Formula  Space group  Case  Functional  Mean atomic volume [Å³ per atom]  experiment
Sc3Co2Ge3  Cmcm  -2% biaxial strain in the (001) plane  PBEsol  16  unstrained Sc3Co2Ge3 (Cmcm): volume 16.76 Å³/atom (diffraction)